Compound & Space group & Case & Method & Remark & Result & measured \\
\hline
AgCuInGaSe4 & I-4 & Pb substituting for Cu, 1 in 4 & r²SCAN & - & calculated largest Eg near the Fermi energy 0.441 eV; calculated ε(lowest unoccupied) − ε(highest occupied) 0.000 eV & - \\
InGa6P7 & Imm2, No. 44 & neutral gallium vacancy (VGa) (site 3 of 3), cell size N_atoms = 28 & r2SCAN+D4 & - & calculated largest Eg near the Fermi energy 1.250 eV; calculated ε(lowest unoccupied) − ε(highest occupied) 0.000 eV & - \\
Ag3PS4 & Pmn21, No. 31 & substitutional niobium on the silver site (NbAg) (site 1 of 2), 1 in every 12 substituted & PBEsol0 & - & calculated largest Eg near the Fermi energy 1.935 eV; calculated ε(lowest unoccupied) − ε(highest occupied) 1.935 eV & undoped Ag3PS4 (Pmn21): band gap = 2.43 eV (powder, diffuse reflectance) \\
In2S3 & Fddd, No. 70 & neutral indium vacancy (VIn) (site 1 of 2), cell size N_atoms = 40 & HSE & doubtful & calculated largest Eg near the Fermi energy 0.716 eV & undoped In2S3 (β, I41/amd): band gap = 2.0 eV \\
ordered CdSe0.5Te0.5 & Cm, No. 8 & - & MN15-L & - & calculated largest Eg near the Fermi energy 0.739 eV; calculated ε(lowest unoccupied) − ε(highest occupied) 0.739 eV & - \\
Sr2CdAs2 & Cmc21, No. 36 & - & PBEsol+D3(BJ) & - & calculated largest Eg near the Fermi energy 0.508 eV; calculated ε(lowest unoccupied) − ε(highest occupied) 0.508 eV & - \\
ordered Cd0.75Hg0.25S & P-43m, No. 215 & - & DD-r2SCANH & - & calculated largest Eg near the Fermi energy 1.709 eV; calculated ε(lowest unoccupied) − ε(highest occupied) 1.709 eV & - \\
RhTe6Cl3 & R-3c, No. 167 & neutral tellurium vacancy (VTe), cell size N_atoms = 40 & HSE06+D3(BJ) & - & calculated largest Eg near the Fermi energy 1.545 eV; calculated ε(lowest unoccupied) − ε(highest occupied) 1.545 eV & - \\
Al4CO4 & Cmc21 & Nb substituting for Al (site 3 of 3), 4.17% Nb & HISS & doubtful & calculated largest Eg near the Fermi energy 2.698 eV & - \\
ilmenite-type ZnSiO3 & R-3, No. 148 & substitutional arsenic on the silicon site (AsSi), 1 in every 8 substituted & PBEsol+D3 & - & calculated largest Eg near the Fermi energy 2.303 eV; calculated ε(lowest unoccupied) − ε(highest occupied) 0.000 eV & - \\
HgCr2O4 & Fd-3m, No. 227 & substitutional indium on the mercury site (InHg), 1 in every 4 substituted & r²SCAN & doubtful: the moment doesn't fit the electron count, so bands are partly filled on this k-mesh & calculated largest Eg near the Fermi energy 0.736 eV; calculated ε(lowest unoccupied) − ε(highest occupied) 0.000 eV & - \\
CaAl2SiO6 & Cc, No. 9 & substitutional germanium on the silicon site (GeSi), 1 in every 4 substituted & GW (G0W0@r2SCAN) & - & calculated largest Eg near the Fermi energy 7.202 eV; calculated ε(lowest unoccupied) − ε(highest occupied) 7.202 eV & - \\